First-principles data

* SrZnC2N4 [P21/m], neutral strontium monovacancy, simulation box of 32 atoms: rVV10 (remark: doubtful) computed widest gap near the Fermi level 3.033 eV
* pyrite-type SnO2 [Pa-3], platinum substitutional on tin, 1 out of 16: DD-r2SCANH computed widest gap near the Fermi level 3.192 eV, computed gap between filled and empty levels 3.192 eV; vs experimental value: undoped SnO2 (rutile, P42/mnm): band gap 3.8 eV (powder, UV-vis-NIR diffuse reflectance)
* rubidium potassium mercury telluride RbKHgTe [F-43m], lithium substitutional on potassium, 1 out of 8: hybrid DFT (HSE06) computed widest gap near the Fermi level 2.317 eV, computed gap between filled and empty levels 2.317 eV
* In5Ga3Te4Se4 [Pm]: HSE06+D3(BJ) computed widest gap near the Fermi level 1.030 eV, computed gap between filled and empty levels 1.030 eV
* sodium lithium beryllium phosphide NaLiBe2P2 [P-3m1], aluminum substitutional on beryllium, 1 out of 8: r2SCAN+rVV10 computed widest gap near the Fermi level 1.684 eV, computed gap between filled and empty levels 0.000 eV
* Ba2SiSe4 [Ama2], neutral barium monovacancy (8-fold site), simulation box of 28 atoms: PBE0 (remark: doubtful: a label or description may not fit the structure that was computed) computed widest gap near the Fermi level 2.440 eV, computed gap between filled and empty levels 0.000 eV, net spin moment of the cell 1.999 μB, largest spin moment on one atom 0.401 μB
* t-HfO2, cobalt substitutional on hafnium, 25% Co substitution: HISS (remark: doubtful) computed widest gap near the Fermi level 3.015 eV; vs experimental value: undoped HfO2 (phase not stated): band gap 5.68 eV
* Pb7S5SeTe [Cm], neutral Pb vacancy (site 4 of 7), 42-atom cell: hybrid DFT (HSE06) computed widest gap near the Fermi level 0.922 eV, computed gap between filled and empty levels 0.000 eV
* c-BN, gallium substitutional on boron, 1 out of 27: r2SCAN0 computed widest gap near the Fermi level 6.691 eV, computed gap between filled and empty levels 6.691 eV; vs experimental value: undoped BN (zincblende, F-43m): band gap 6.4 eV (300 K)
* NiCN2 [Cmcm], phosphorus substitutional on nitrogen, 1 out of 16: hybrid DFT (HSE06) (remark: doubtful) computed widest gap near the Fermi level 1.907 eV, net spin moment of the cell 0.000 μB
* FeGa3 [P42/mnm], Ru substituting for Fe, 1 in 8: hybrid DFT (HSE06) computed widest gap near the Fermi level 0.836 eV, computed gap between filled and empty levels 0.836 eV
* wurtz-stannite Ag2CdSiS4, thallium substitutional on cadmium, 1 out of 4: DFT (PBEsol) computed widest gap near the Fermi level 0.874 eV, computed gap between filled and empty levels 0.000 eV; vs experimental value: undoped Ag2CdSiS4 (Pmn21): band gap 2.56 eV (powder, diffuse reflectance)
* barium copper bismuth telluride BaCuBiTe3 [P-1], titanium substitutional on bismuth, 1 out of 6: r2SCANh computed widest gap near the Fermi level 1.308 eV, computed gap between filled and empty levels 1.308 eV, net spin moment of the cell 1 μB, largest spin moment on one atom 0.950 μB
* SrSnP2O8 [C2/m], silicon substitutional on phosphorus, 1 out of 6: HISS (remark: doubtful) computed widest gap near the Fermi level 3.572 eV; vs experimental value: undoped SrSnP2O8 (phase not stated): optical gap 3.76 eV (UV absorption edge, UV-Vis absorption)
* ordered Mg0.5Zn0.5O [P-421m]: DFT (r2SCAN) computed widest gap near the Fermi level 2.400 eV, computed gap between filled and empty levels 2.400 eV; vs experimental value: Mg0.5Zn0.5O (alloy, P63mc): band gap 4.5 eV (film)
* Pb5Sn3Te8 [Cmmm], neutral Te vacancy (site 1 of 5), 32-atom cell: PBE0 computed widest gap near the Fermi level 1.220 eV, computed gap between filled and empty levels 1.220 eV
* Ag2CdSiS3Se [Cm], Sb substituting for Se, 1 in 4: HISS computed widest gap near the Fermi level 1.091 eV, computed gap between filled and empty levels 1.091 eV, net spin moment of the cell 1 μB, largest spin moment on one atom 0.286 μB
* ordered ZnS0.625Se0.375 [Pmm2], bromine substitutional on selenium (site 2 of 2), 1 out of 6: N12 computed widest gap near the Fermi level 1.825 eV, computed gap between filled and empty levels 0.000 eV
* ilmenite-type CuVO3 [R-3], strontium substitutional on vanadium, 1 out of 8: DFT (r2SCAN) computed widest gap near the Fermi level 0.346 eV, computed gap between filled and empty levels 0.017 eV
* ordered Mg2.5Zn0.5N2 [Pmmn], silicon substitutional on nitrogen (6-fold site), 1 out of 16: DFT (r2SCAN) computed widest gap near the Fermi level 0.559 eV, computed gap between filled and empty levels 0.559 eV
* K2AgVSe4 [Fddd], Te substituting for Se, 1 in 16: HISS computed widest gap near the Fermi level 2.267 eV, computed gap between filled and empty levels 2.267 eV
* potassium yttrium ruthenium hydride KYRuH6 [F-43m], barium substitutional on potassium, 1 out of 8: DFT (r2SCAN) (remark: doubtful: the moment doesn't fit the electron count, so bands are partly filled on this k-mesh) computed widest gap near the Fermi level 2.478 eV, computed gap between filled and empty levels 0.000 eV
* Ga8NP7 [R3]: hybrid DFT (HSE06) computed widest gap near the Fermi level 0.505 eV, computed gap between filled and empty levels 0.505 eV
* MgZn5S5Se [R3m], neutral zinc-on-selenium antisite defect, simulation box of 48 atoms: hybrid DFT (HSE06) (remark: doubtful: the run may have ended in a false, metastable or unconverged electronic or spin state) computed widest gap near the Fermi level 2.186 eV, computed gap between filled and empty levels 0.204 eV